| Crystal | Space group | measured | Functional | ΔE<sub>f</sub> [eV/atom] |
|---|---|---|---|---|
| Li3Fe3Te2O12 | P1 | - | r2SCAN | -1.60 |
| zinc-blende PSc | - | PSc (Fm-3m): formation enthalpy -343 kJ/mol (298 K, Knudsen effusion at 1767-2209 K) | HSE06 | -1.13 |
| S<sub>6</sub>SbSc<sub>3</sub> | #146 | - | r²SCAN+rVV10 | -1.68 |
| Ba2(SeO3)(SeO4) | P21/m | - | r²SCANh | -1.94 |
| Ge<sub>2</sub>Mg<sub>2</sub>MnRu | #129 | - | r2SCAN | -0.33 |
| HgNa<sub>2</sub>S<sub>4</sub>Sn | #82 | - | r2SCAN | -0.80 |
| ReV<sub>2</sub> | #164 | - | r2SCAN | -0.37 |
| AlBrS | #156 | - | r²SCAN+rVV10 | -1.23 |